Calculated properties

## Sr3Co2S5Cl2 (space group I4/mmm)
rev-vdW-DF2 results
volume per atom: 21 Å³/atom

## monoclinic In2GeSiO7 (space group Cm, no. 8)
LDA results
remark: doubtful: it includes the strain energy of another functional's geometry
E_form: -2.3 eV/atom

## orthorhombic InAuCs2Br6 (space group Pmn21, no. 31)
MACE-MPA-0 (machine-learned potential) results
E_form: -1.2 eV/atom

## B2PN, sheet, +0.8% uniaxial strain along a shortest lattice vector
LAK results
hole effective mass (harmonic mean over directions): 0.303 m_e

## hexagonal PbAuNd (space group P63mc, no. 186), cell parameters taken from NdAuSn
PBEsol results
average nearest-neighbor distance: 2.891 angstrom
average distance from the Pb site to its 3 nearest neighbors: 2.802 angstrom

## Cu2SnS3 (space group Cc), -1.6% biaxial strain in the (100) plane
MACE-MPA-0 (machine-learned potential) results
volume per atom: 20 Å³/atom
experiment: unstrained Cu2SnS3 (Cc): volume 20.11 Å³/atom (diffraction)

## tetragonal ZrHf3Ba4O10S2 (space group P4mm, no. 99), -1% (001) biaxial strain
PBE results
volume per atom: 16 Å³/atom

## NaPb (space group P4/mmm)
PBEsol results
density of states N(E) averaged over approximately EF ± 0.2 eV: 0.456 states/eV per atom
avg. Fermi velocity vF: 10.52 10⁵ m/s

## trigonal Cd2SeTe (space group P3m1, no. 156), +2.25% (0001) biaxial strain
LDA results
remark: doubtful: the gap is so narrow that the bands may be crossed or inverted
theoretical minimum direct band gap: 0.025 eV

## orthorhombic MnSn2 (manganese distannide) (space group Fddd, no. 70)
PBEsol results
remark: not the ground state
magnetic moment: 0.8 μB/atom

## InAlSb2 (space group Cm), -1.5% biaxial strain in the (010) plane
PET-MAD-S 1.6 (machine-learned potential) results
volume per atom: 31 Å³/atom

## rhombohedral InScO3 (space group R32, no. 155)
LDA results
remark: doubtful: it includes the strain energy of another functional's geometry
E_form: -2.9 eV/atom

## tetragonal Al3Ag (space group P4/mmm, no. 123)
LDA results
volume per atom: 16 Å³/atom

## rutile niobium dioxide (space group P42/mnm, no. 136)
r²SCAN results
volume per atom: 12 Å³/atom
experiment: NbO2 (I41/a): volume 11.72 Å³/atom (diffraction)

## hexagonal GaInCu2O4 (space group P-6m2, no. 187)
PBEsol results
remark: doubtful: it includes the strain energy of another functional's geometry
E_form: -1.2 eV/atom

## HfV3O8 (space group P-4m2)
LDA results
remark: doubtful: it includes the strain energy of another functional's geometry
E_form: -2.9 eV/atom